Calculated properties

Task: estimate the GW (G0W0@PBE) result for half-Heusler PtSbY.
Answer: theoretical bandgap energy 0.66 eV
In experiments on it, the band gap is 0.16 eV (high-temperature resistivity).

Q: What does DFT (PBEsol) give for Hf₂O₈PbSi in Pm, monoclinic?
A: The theoretical bandgap energy is 1.42 eV.

Task: estimate the mBJ result for O₄SiZr in Cmmm, orthorhombic (at 3 GPa).
Answer: theoretical bandgap energy 2.77 eV
Experiment gives O4SiZr (body-centred tetragonal, I41/amd) at ambient pressure a band gap of 6.5 eV (approximate experimental value).

Q: What does DFT (r2SCAN) give for CN₃Nb₃V in Pmm2, orthorhombic?
A: The theoretical bandgap energy is 0.00 eV.

Task: estimate the DFT (PBEsol) result for FeKTe₂ in C2/c, monoclinic (+3% biaxial strain in the (010) plane, other dimensions held).
Answer: theoretical bandgap energy 0.27 eV

Q: What does DFT (PBEsol) give for LuO₈Ta₂Y in P2, monoclinic (-1.2% biaxial strain in the (010) plane)?
A: The theoretical bandgap energy is 3.97 eV.

Task: estimate the DFT (PBE) result for MgTe in F-43m, cubic (at 3 GPa).
Answer: theoretical bandgap energy 2.67 eV
Experiment gives MgTe (F-43m) at ambient pressure a band gap of 3.5 eV (quoted in the Experimental column of Table 1).

Task: estimate the HSE06@PBE result for Al₂InN₄Y in P-42m, tetragonal (+1.5% biaxial strain in the (110) plane, other dimensions held).
Answer: theoretical bandgap energy 2.25 eV

Q: What does HSE06@PBE give for In2GaAlO6 in R3?
A: The theoretical bandgap energy is 3.76 eV.

Q: What does RPBE give for KLiTa2O6 in R3?
A: The theoretical bandgap energy is 2.80 eV.

Task: estimate the optB86b-vdW result for ReVS4 in P-3m1.
Answer: theoretical bandgap energy 0.00 eV

Q: What does optB88-vdW give for MgSb₂Si in R3m, rhombohedral?
A: The theoretical bandgap energy is 0.00 eV.

Q: What does DFT-LDA give for COV₂ in R-3m, rhombohedral (at 3 GPa)?
A: The theoretical bandgap energy is 0.00 eV.

Q: What does hybrid DFT (HSE06) give for As₄Cd₃Li₄Zn in P-43m, cubic (at 6 GPa)?
A: The theoretical bandgap energy is 1.22 eV.

Q: What does DFT-LDA give for MoFeAl6 in C2/m (-2.4% biaxial strain in the (100) plane)?
A: The theoretical bandgap energy is 0.00 eV.

Task: estimate the PBE0@PBE result for Ge₃N₈Si₃ in Pm, monoclinic.
Answer: theoretical bandgap energy 5.54 eV